Computed values

formula, space group, system, theory, remark, result, experimental value
hexagonal TaMoN2, #187, -, DFT-PBE, -, "near-Fermi-level density of states (DOS, window half-width ≈ 0.2 eV) 0.465 states/eV per atom; mean Fermi speed 4.679 10⁵ m/s", -
ZrTa2Si6, C222, -1.6% biaxial strain in the (010) plane, DFT (r2SCAN), -, "near-Fermi-level density of states (DOS, window half-width ≈ 0.2 eV) 0.201 states/eV per atom; energy relative to the unstrained structure 11.53 meV per atom; average of the two in-plane principal stresses (tension taken as positive) -7.861 GPa", -
orthorhombic Mn5NiSnGe, #38, -1.5% uniaxial strain along [001], DFT (LDA), -, "near-Fermi-level density of states (DOS, window half-width ≈ 0.2 eV) 0.945 states/eV per atom; spin polarization near the Fermi level 21.19 %; largest local magnetic moment (spin contribution) 1.803 μB", -
cubic Ba2ZrRuO6, #225, on the lattice of Ba2TiRuO6, DFT-PBEsol, -, "near-Fermi-level density of states (DOS, window half-width ≈ 0.2 eV) 0.248 states/eV per atom; spin polarization near the Fermi level -71.22 %; Hill shear modulus 118.1 GPa; aggregate Young's modulus Y (VRH) 305.4 GPa; elastic tensor component C11 477.0 GPa; elastic tensor component C12 130.2 GPa", -
monoclinic Ge7C, #8, -, DFT-PBEsol, -, "near-Fermi-level density of states (DOS, window half-width ≈ 0.2 eV) 0.079 states/eV per atom", -
TaWMoS6, P3m1, +0.75% biaxial strain in the (0001) plane, rVV10, -, "near-Fermi-level density of states (DOS, window half-width ≈ 0.2 eV) 0.284 states/eV per atom; energy relative to the unstrained structure 1.765 meV per atom; average of the two in-plane principal stresses (tension taken as positive) 1.921 GPa", -
monoclinic WMo3N4, #12, -, DFT (r2SCAN), -, "near-Fermi-level density of states (DOS, window half-width ≈ 0.2 eV) 0.413 states/eV per atom", -
Li2Cd2NSb, R3m, -, DFT (LDA), -, "near-Fermi-level density of states (DOS, window half-width ≈ 0.2 eV) 0.201 states/eV per atom", -
tetragonal CsMn2P2, #139, -0.8% biaxial strain in the (001) plane, PW91, -, "near-Fermi-level density of states (DOS, window half-width ≈ 0.2 eV) 0.704 states/eV per atom; spin polarization near the Fermi level -65.95 %; largest local magnetic moment (spin contribution) 1.781 μB; energy relative to the unstrained structure 1.033 meV per atom; average of the two in-plane principal stresses (tension taken as positive) -0.922 GPa", "CsMn2P2 (I4/mmm): ordered moment = 2.94 μB (for Mn, at 3.5 K, by neutron diffraction, on a powder)"
HfIr3, Pm-3m, -, revPBE, -, "near-Fermi-level density of states (DOS, window half-width ≈ 0.2 eV) 0.734 states/eV per atom; mean Fermi speed 4.718 10⁵ m/s; Hill shear modulus 150.8 GPa; aggregate Young's modulus Y (VRH) 381.0 GPa; elastic tensor component C11 399.4 GPa; elastic tensor component C12 202.4 GPa", -
PbHfH6, C2/m, on the lattice of CaHfH6, DFT-PBEsol, -, "near-Fermi-level density of states (DOS, window half-width ≈ 0.2 eV) 0.098 states/eV per atom", -
Ti2S3Se, -, sheet, DFT (r2SCAN), doubtful, "near-Fermi-level density of states (DOS, window half-width ≈ 0.2 eV) 0.099 states/eV per atom", -
orthorhombic Hf2SeS, #44, -, DFT (r2SCAN), -, "near-Fermi-level density of states (DOS, window half-width ≈ 0.2 eV) 0.063 states/eV per atom", -
hcp La, P63/mmc, started as hcp, DFT (LDA), -, "near-Fermi-level density of states (DOS, window half-width ≈ 0.2 eV) 1.678 states/eV per atom; mean Fermi speed 3.990 10⁵ m/s", -
tetragonal La3Si2, #127, -0.8% biaxial strain in the (001) plane, DFT-PBEsol, -, "near-Fermi-level density of states (DOS, window half-width ≈ 0.2 eV) 1.132 states/eV per atom", -
tetragonal TiCo2Al2, #107, +2% uniaxial strain along [100], DFT-PBEsol, -, "near-Fermi-level density of states (DOS, window half-width ≈ 0.2 eV) 0.768 states/eV per atom; energy relative to the unstrained structure 2.642 meV per atom; σ (uniaxial, tension positive) 3.194 GPa", -
orthorhombic LiSn3O4, #65, at 20 GPa, LAK, -, "near-Fermi-level density of states (DOS, window half-width ≈ 0.2 eV) 0.250 states/eV per atom", -
rhombohedral GaVGe2, #160, -, r²SCAN+rVV10, -, "near-Fermi-level density of states (DOS, window half-width ≈ 0.2 eV) 0.654 states/eV per atom; mean Fermi speed 4.573 10⁵ m/s", -
hexagonal Ti2SeS, #187, -, DFT-PBEsol, -, "near-Fermi-level density of states (DOS, window half-width ≈ 0.2 eV) 0.545 states/eV per atom; mean Fermi speed 2.477 10⁵ m/s", -
hexagonal Ti2P, #189, -, RPBE, -, "near-Fermi-level density of states (DOS, window half-width ≈ 0.2 eV) 0.906 states/eV per atom", -
orthorhombic RuIrO4, #65, "-2.4% biaxial strain in the (010) plane, other dimensions held", DFT (r2SCAN), -, "near-Fermi-level density of states (DOS, window half-width ≈ 0.2 eV) 0.408 states/eV per atom; energy relative to the unstrained structure 33.79 meV per atom; average of the two in-plane principal stresses (tension taken as positive) -22.06 GPa", -
Ni3Al, Fm-3m, at 6 GPa, DFT-PBEsol, -, "near-Fermi-level density of states (DOS, window half-width ≈ 0.2 eV) 0.679 states/eV per atom; mean Fermi speed 3.200 10⁵ m/s", -
tetragonal AgCoAl, #107, "+4.5% biaxial strain in the (001) plane, other dimensions held", DFT-PBE, -, "near-Fermi-level density of states (DOS, window half-width ≈ 0.2 eV) 0.525 states/eV per atom", -
MgCu2-type CaAl2, -, +3% biaxial strain in the (001) plane, WC, -, "near-Fermi-level density of states (DOS, window half-width ≈ 0.2 eV) 0.465 states/eV per atom", -